Simulation summary

compound & symmetry & system & theory & volume [Å³/atom] & measured \\
\hline
fcc elemental thallium & - & - & SCAN & 29.2 & Tl (P63/mmc): volume 28.57 Å³/atom (297 K, diffraction) \\
Ba2SrTi3O9 & Cmmm, no. 65 & uniaxial [100] strain of +1.6% & DFT-PBEsol & 12.5 & - \\
Cd2Bi & P63/mmc, no. 194 & external pressure of 3 GPa & SevenNet-0 (machine-learned potential) & 25.5 & - \\
MgW2 & Fd-3m & - & PW91 & 18.4 & - \\
Eu2MgB2O6 & R-3m, no. 166 & - & PBE+U & 11.7 & - \\
ScGaSi2O7 & C2, no. 5 & external pressure of 10 GPa & PET-OMAD-S (machine-learned potential) & 10.3 & - \\
Mn2InP3 & P-6m2, no. 187 & external pressure of 9 GPa & PET-OMat-S (machine-learned potential) & 14.3 & - \\
VMoCrNi9 & R3m & - & DFT-PBE & 11.4 & - \\